At the HSE level, CaMoN3 [C2/m, No. 12] shows a theoretical min. direct gap of 1.87 eV, a theoretical density of 4.26 g/cm³ and a ΔE vs. competing phases of 165 meV per atom.
According to r²SCANh, Ag3Cu3P2S8 [P1, No. 1] has a theoretical min. direct gap of 2.37 eV, a theoretical Eg^SOC of 2.24 eV, a theoretical density of 4.49 g/cm³ and a ΔE vs. competing phases of 6 meV per atom. In experiments on Ag1.5Cu1.5PS4 (alloy, Pmn21), the band gap is 2.37 eV (diffuse reflectance).
According to HSEsol, ordered In0.75Ga0.25Sb [P-43m, No. 215] has a theoretical min. direct gap of 0.44 eV, a theoretical Eg^SOC of 0.18 eV, a theoretical density of 5.78 g/cm³ and a ΔE vs. competing phases of 11 meV per atom.
According to HSEsol, pyrite-type CdSe2 [Pa-3] has a theoretical min. direct gap of 1.66 eV, a theoretical density of 6.26 g/cm³ and a ΔE vs. competing phases of 41 meV per atom.
According to HSE, BeCdGe2P4 [I-4, No. 82] has a theoretical min. direct gap of 2.01 eV, a theoretical density of 4.08 g/cm³ and a ΔE vs. competing phases of 46 meV per atom.
At the r²SCANh level, ErGaO3 [P6_3cm, No. 185] (remark: 4f levels left out) shows a theoretical min. direct gap of 4.61 eV and a theoretical Eg^SOC of 4.57 eV.
According to HSE, Cs3ErS3 [C2/m, No. 12] (remark: 4f levels left out) has a theoretical min. direct gap of 3.45 eV and a theoretical Eg^SOC of 3.45 eV.
At the HSE level, ordered Cs0.75K0.25S [Pmm2, No. 25] shows a theoretical min. direct gap of 2.89 eV.